First-principles data

With PET-OMAD-S (machine-learned potential), we obtain for HfTaSi [Ima2, #46] a volume per atom of 17 Å³/atom. With MACE-MPA-0 (machine-learned potential), we obtain for FeRu3Zn2Ge2 [I4mm, #107] a volume per atom of 14 Å³/atom. With PBEsol, we obtain for double perovskite Cs2CuBiCl6 [Fm-3m] (at 2 GPa) a volume per atom of 26 Å³/atom. Calculations on La2Zr2O7 [Fd-3m] with PET-MAD-S 1.6 (machine-learned potential) yield a volume per atom of 14 Å³/atom. When La2Zr2O7 (Fd-3m) is measured, the volume is 14.26 Å³/atom (diffraction). Calculations on LaMnZn2 [P4/mmm, #123] (spins ferromagnetic) with PBEsol yield a volume per atom of 18 Å³/atom. Calculations on ordered Sn0.2Si0.8 [Cm, #8] (-0.5% biaxial strain in the (010) plane) with MACE-MPA-0 (machine-learned potential) yield a volume per atom of 23 Å³/atom. Calculations on 21R-silicon carbide (+1.5% uniaxial strain along [0001]) with PET-OMat-S (machine-learned potential) yield a volume per atom of 11 Å³/atom. Experiment gives unstrained SiC (P3m1) a volume of 10.33 Å³/atom (diffraction). With LDA, we obtain for Ag5CuSn2 [Pm, #6] (-1.5% uniaxial strain along [001]) a volume per atom of 17 Å³/atom. With PET-OMAD-S (machine-learned potential), we obtain for TiMoS5 [Pm, #6] a volume per atom of 22 Å³/atom. Calculations on CoPd3Ni2 [C2/m, #12] with SevenNet-l3i5 (machine-learned potential) yield a volume per atom of 13 Å³/atom. With PW91, we obtain for ordered Hf0.25Zr0.75O2 [P-4m2, #115] (+0.8% biaxial strain in the (001) plane) a volume per atom of 12 Å³/atom. With PET-MAD-S 1.6 (machine-learned potential), we obtain for WMo2N3 [C2/m] a volume per atom of 10 Å³/atom. Calculations on diamond-cubic Ge [Fd-3m] with r²SCAN yield a volume per atom of 23 Å³/atom. As measured, Ge (Fd-3m) has a volume of 22.64 Å³/atom (298 K, diffraction). With PBEsol, we obtain for PdAu3 [P-6m2, #187] (remark: doubtful) a volume per atom of 16 Å³/atom. Calculations on luzonite-type In0.25Ga0.75As with PET-OMAD-S+D3(BJ) (machine-learned potential) yield a volume per atom of 23 Å³/atom. With MACE-MPA-0 (machine-learned potential), we obtain for ζ-Nb4C3 (-1.5% uniaxial strain along [11-20]) (remark: doubtful: the cells may differ in a second way, such as a distortion that only some of them made, so their differences needn't come from the stated change) a volume per atom of 13 Å³/atom. Calculations on MnCoSi2O6 [C2/c, #15] with PBE+U yield a volume per atom of 12 Å³/atom. Calculations on Si [Ia-3] with LDA yield a volume per atom of 18 Å³/atom. Experimentally, it has a volume of 18.26 Å³/atom (diffraction). Calculations on Ga7AlP8 [P-4m2] with PBEsol yield a volume per atom of 20 Å³/atom. Calculations on Cd5HgS6 [Cm] with Stillinger-Weber (force field) yield a volume per atom of 25 Å³/atom. Calculations on ordered Cd0.6Hg0.4Se [I-4m2, #119] (-1.2% biaxial strain in the (110) plane) with PET-OMat-S (machine-learned potential) yield a volume per atom of 30 Å³/atom. Calculations on LaAgSb2 [P4/nmm] (-2.4% biaxial strain in the (100) plane) with PBEsol yield a volume per atom of 25 Å³/atom. With PBEsol, we obtain for Sr2AsF [P4/mmm] a volume per atom of 25 Å³/atom. With r²SCAN, we obtain for Sn3Se2Te [P-3m1, #164] a volume per atom of 29 Å³/atom. Calculations on MgZn7O8 [R3m] (-1.5% biaxial strain in the (10-10) plane) with rigid-ion Morse (force field) yield a volume per atom of 12 Å³/atom. With PBE, we obtain for GeZr2O6 [C222, #21] a volume per atom of 23 Å³/atom. Calculations on LiPtGa2 [Fm-3m, #225] with r²SCAN yield a volume per atom of 14 Å³/atom. As measured, it has a volume of 13.87 Å³/atom (diffraction). With GFN1-xTB (tight binding), we obtain for ordered MoS0.5Se1.5 [P3m1, #156] (+3.6% uniaxial strain along [0001]) (remark: doubtful: it relaxed to a cell whose proportions differ from the given one's by over 8%) a volume per atom of 20 Å³/atom. Calculations on Cr3PO7 [R3m, #160] with MACE-MPA-0 (machine-learned potential) yield a volume per atom of 12 Å³/atom. With PBEsol, we obtain for Pb3SnSe4 [P4/mmm, #123] a volume per atom of 28 Å³/atom. With PBE, we obtain for Tl2Ag2SnS4 [Ibam, #72] a volume per atom of 27 Å³/atom. Calculations on skutterudite GdRu4P12 with PBE+U yield a volume per atom of 16 Å³/atom.